Computed values

Ba2TlPCl2 [P-6m2], -1.5% uniaxial strain along [1-100] by GW (G0W0@LDA) → computed smallest valence-to-conduction band gap at the same k-point 1.401 eV
SrCaCoMoO6 [P4/n] by GAM → magnetic moment per atom 0.3 μB/atom
HfPd8 [I4/mmm] by LDA (VWN) → computed band gap Eg 0.0 eV
IrCo2NiSi4 [Pmmm] by revTPSS → computed band gap Eg 0.0 eV
B20 manganese monogermanide, -2% biaxial strain parallel to (111) by PBEsol+DMFT → maximum long-time d-shell magnetic moment in the paramagnetic phase 1.204 μB, largest unscreened (instantaneous) d-shell local moment 2.247 μB, quasiparticle mass renormalization 2.483
LiHfPtGa [F-43m] by DFT (PBEsol) → εs 23
orthopyroxene magnesium metagermanate by MVS → computed smallest valence-to-conduction band gap at the same k-point 4.252 eV; vs expt.: optical gap = 5.68 eV (polycrystal, 295 K, diffuse reflectance)
LuAlC [Cmcm] by HISS → density of states within about 0.2 eV of the Fermi energy 0.071 states/eV per atom